{"formula": "CdZnSSe", "sg": "No. 156", "case": "using the MgZnSSe cell parameters", "experiment": "Cd0.5Zn0.5S0.5Se0.5 (wurtzite, P63mc): band gap 2.43 eV (film, 300 K, optical transmission)", "xc": "rSCAN", "theoretical minimum direct band gap [eV]": 1.465}
{"formula": "ordered ZnS0.5Te0.5", "sg": "No. 156", "xc": "HSE06+D3(BJ)", "theoretical minimum direct band gap [eV]": 1.231}
{"formula": "AlTaO4", "sg": "Cmmm", "xc": "GW (G₀W₀@PBE)", "theoretical minimum direct band gap [eV]": 3.540}
{"formula": "MgO", "sg": "F-43m", "case": "on the lattice of ZnO", "experiment": "unstrained MgO (magnesia, Fm-3m): band gap 7.8 eV", "xc": "HSE06 hybrid DFT", "theoretical minimum direct band gap [eV]": 5.519}
{"formula": "LiSbTe2", "sg": "No. 166", "xc": "HSE06@PBE", "theoretical minimum direct band gap [eV]": 1.094}
{"formula": "TaNbO5", "sg": "No. 26", "xc": "GGA-PBE", "theoretical minimum direct band gap [eV]": 2.700}
{"formula": "Sc2YInO6", "sg": "No. 146", "case": "(0001)-plane biaxial strain: +0.5%", "xc": "DFT-LDA", "theoretical minimum direct band gap [eV]": 3.699}
{"formula": "Y3TaO7", "sg": "Cmmm", "xc": "HSE06@PBE", "theoretical minimum direct band gap [eV]": 5.301}
{"formula": "La2YScO6", "sg": "No. 156", "xc": "PBE0", "theoretical minimum direct band gap [eV]": 5.664}
{"formula": "Hf3SnS8", "sg": "No. 164", "case": "(0001)-plane biaxial strain: +2%", "xc": "PBE0@PBE", "theoretical minimum direct band gap [eV]": 3.358}
{"formula": "WMoS4", "sg": "P-6m2", "experiment": "WMoS4 (alloy, P63/mmc): smallest direct gap 1.92 eV (80 K, reflectance)", "xc": "HSEsol", "theoretical minimum direct band gap [eV]": 1.971}
{"formula": "germanium monosulfide (GeS)", "sg": "No. 63", "experiment": "GeS (Pnma): smallest direct gap 1.6 eV (single crystal, room-temperature absorption)", "xc": "DFT-LDA", "theoretical minimum direct band gap [eV]": 0.835}
{"formula": "ordered Zr0.5Ti0.5O2", "sg": "No. 65", "case": "(001)-plane biaxial strain: +3.6%", "experiment": "unstrained Zr0.5Ti0.5O2 (alloy, Pbcn): band gap 3.65 eV (diffuse reflectance at room temperature)", "xc": "HSE06 hybrid DFT", "theoretical minimum direct band gap [eV]": 3.841}
{"formula": "spinel zinc gallate", "sg": "No. 227", "case": "uniaxial [111] strain of +2.4%", "xc": "HSE06@PBE", "theoretical minimum direct band gap [eV]": 4.255}
{"formula": "BaAlSiH", "sg": "No. 156", "case": "(0001)-plane biaxial strain: -2.4%", "xc": "GW (G₀W₀@LDA)", "theoretical minimum direct band gap [eV]": 1.531}
{"formula": "OsSe2", "sg": "Pnnm", "case": "on the lattice of FeSe2", "xc": "GGA-PBEsol", "theoretical minimum direct band gap [eV]": 1.296}